- tellurium (Cmmm, no. 65): PET-MAD-S 1.6 (machine-learned potential) volume 32 Å³ per atom [experiment: Te (P3121): volume = 34.00 Å³/atom (diffraction)]